Q: What does DFT-r2SCAN give for rhombohedral ordered Rb0.5K0.5Ba0.5Sr0.5I3 (space group R3, rhombohedral)?
A: The volume is 51.9 Å³/atom.

Q: What does DFT-HSE06 give for orthorhombic ordered CdSe0.6Te0.4 (space group Imm2, orthorhombic) (+0.8% biaxial strain in the (010) plane)?
A: The calculated band gap is 1.31 eV.
When CdSe0.6Te0.4 (hexagonal, P63mc) is measured, the band gap is 1.55 eV (film, optical absorption).